At the HSE06 level, TlInSn2Bi2 (space group Pc) shows a calculated band gap of 0.00 eV.
At the DD-r²SCANH level, C18H22Al2O4Se2 (space group P-1) (at 3 gigapascals) shows a calculated band gap of 5.92 eV.
According to rVV10, C28H12F4N4O2S2 (space group P-1) (at 4 gigapascals) has a calculated band gap of 0.27 eV.
At the HSE06 level, Hg2Mg5S4Se3 (space group R3m) shows a calculated band gap of 1.18 eV.
According to PBEsol, Ir3Si2 (space group P-3m1) (+1% (0001) biaxial strain) has a calculated band gap of 0.00 eV.
According to r2SCAN, TaSi2 (space group Cmcm) has a calculated band gap of 0.00 eV. Experimentally, TaSi2 (P6422) has a band gap of 0 eV (a metal, no gap).
At the HSE12 level, Y2Ni4In3 (space group P-3m1) shows a calculated band gap of 0.00 eV.
According to HSE06@PBE, HZn2PSe5 (space group P-1) has a calculated band gap of 2.71 eV.
At the HSE06 level, LiAgB2S4 (space group I-4) shows a calculated band gap of 3.04 eV.
At the HSE06 level, MgCd3Ta2Pd18 (space group I4mm) shows a calculated band gap of 0.00 eV.
According to HSE06, Cd4MgHgSe4Te2 (space group Pmm2) has a calculated band gap of 1.12 eV.
According to HSE06, Ag2CdGeSe3Te (space group Cm) (-1% uniaxial deformation along [100]) has a calculated band gap of 0.78 eV.